First-principles data

Within PBE, SiGe in Pmma (-1% biaxial strain in the (001) plane) (remark: without LO-TO splitting) is found to have a highest Γ-point phonon frequency of 474 cm-1. Experimentally, Si0.5Ge0.5 (diamond-type random alloy, Fd-3m) has a highest zone-centre phonon of 490 cm⁻¹ (film, 300 K, Raman scattering).
orthorhombic ordered Sc₀.₆Ga₀.₄N in Immm, orthorhombic (at the lattice parameters of Sc₃In₂N₅) was studied in PBEsol (remark: without LO-TO splitting), where its highest Γ-point phonon frequency equals 547 cm-1.
La2HfN2O2 in P-6m2 was studied in MACE-MPA-0 (machine-learned potential) (remark: without LO-TO splitting), where its highest Γ-point phonon frequency equals 540 cm-1.
monoclinic AgIn₄ in C2/m, monoclinic was studied in PET-OMat-S (machine-learned potential) (remark: without LO-TO splitting), where its highest Γ-point phonon frequency equals 114 cm-1.
cubic TiSiO₄ (titanium orthosilicate) in F-43m, cubic was studied in PBEsol (remark: without LO-TO splitting), where its highest Γ-point phonon frequency equals 1073 cm-1.
Within MACE-MPA-0 (machine-learned potential), hexagonal Al₃C₆Ti₄ in P6₃/mmc, hexagonal (remark: without LO-TO splitting) is found to have a highest Γ-point phonon frequency of 900 cm-1.
hexagonal ordered In₀.₅Ga₀.₅Se in P-6m2, hexagonal was studied in PBE+D3(BJ) (remark: without LO-TO splitting), where its highest Γ-point phonon frequency equals 290 cm-1.
tetragonal GeO₅W in I4mm, tetragonal was studied in CHGNet 0.3.0 (machine-learned potential) (remark: without LO-TO splitting), where its highest Γ-point phonon frequency equals 1037 cm-1.
Within BLYP+D3, orthorhombic ordered Cd₀.₅Zn₀.₅Se₀.₅Te₀.₅ in Pmm2, orthorhombic (-1.6% (100) biaxial strain) (remark: without LO-TO splitting) is found to have a highest Γ-point phonon frequency of 197 cm-1.
Within PBE, zinc-blende InAs in F-43m (-1.6% biaxial strain in the (001) plane) (remark: without LO-TO splitting) is found to have a highest Γ-point phonon frequency of 203 cm-1. As measured, unstrained InAs (F-43m) has a highest zone-centre phonon of 216.3 cm⁻¹ (Raman line scan).
orthorhombic CoLiNbZr in Pmm2, orthorhombic was studied in PBE (remark: without LO-TO splitting), where its highest Γ-point phonon frequency equals 491 cm-1.
Within LDA, PtCoAl4 in P4/mmm (remark: without LO-TO splitting) is found to have a highest Γ-point phonon frequency of 426 cm-1.
Within SevenNet-l3i5 (machine-learned potential), trigonal I₂SnSr in P-3m1, trigonal (remark: without LO-TO splitting) is found to have a highest Γ-point phonon frequency of 148 cm-1.
Within LDA, InAlN2 in P3m1 (on the lattice of InGaN2) (remark: without LO-TO splitting) is found to have a highest Γ-point phonon frequency of 688 cm-1.
hexagonal Ag₂Bi in P6/mmm, hexagonal was studied in PET-OMAD-S (machine-learned potential) (remark: without LO-TO splitting), where its highest Γ-point phonon frequency equals 156 cm-1.
tetragonal ordered Ge₀.₁₂₅Si₀.₈₇₅ in P-4m2, tetragonal (-3% (001) biaxial strain, out-of-plane dimension fixed) was studied in revPBE (remark: without LO-TO splitting), where its highest Γ-point phonon frequency equals 521 cm-1.
tetragonal AsHgPZn₂ in P4mm, tetragonal was studied in PET-OMat-S (machine-learned potential) (remark: without LO-TO splitting), where its highest Γ-point phonon frequency equals 231 cm-1.
trigonal CdIMgP in P3m1, trigonal was studied in LDA (remark: without LO-TO splitting), where its highest Γ-point phonon frequency equals 399 cm-1.
Within MACE-MPA-0 (machine-learned potential), cubic Ba₂O₆PbTi in Fm-3m, cubic (remark: without LO-TO splitting) is found to have a highest Γ-point phonon frequency of 691 cm-1.
Within PBEsol, Li3Bi in P63/mmc (+2.4% uniaxial strain along [11-20], other dimensions held) (remark: without LO-TO splitting) is found to have a highest Γ-point phonon frequency of 404 cm-1.
Within PET-OMat-S (machine-learned potential), monoclinic AlAs₂B₃P₂ in Cm, monoclinic (remark: without LO-TO splitting) is found to have a highest Γ-point phonon frequency of 709 cm-1.
MnP-type nickel monosilicide in Pnma, orthorhombic (under 15 GPa pressure) was studied in PET-OMAD-S (machine-learned potential) (remark: without LO-TO splitting), where its highest Γ-point phonon frequency equals 444 cm-1. As measured, NiSi (Pnma) has a highest zone-centre phonon of 398 cm⁻¹ (film, Raman scattering at room temperature).
Within RPBE, trigonal MgNSbSi in P3m1, trigonal (+2% strain along the [0001] axis, no transverse cell relaxation) (remark: without LO-TO splitting) is found to have a highest Γ-point phonon frequency of 821 cm-1.
Within PBEsol, AlBN2 in R3m (-2% biaxial strain in the (0001) plane) (remark: without LO-TO splitting) is found to have a highest Γ-point phonon frequency of 1029 cm-1.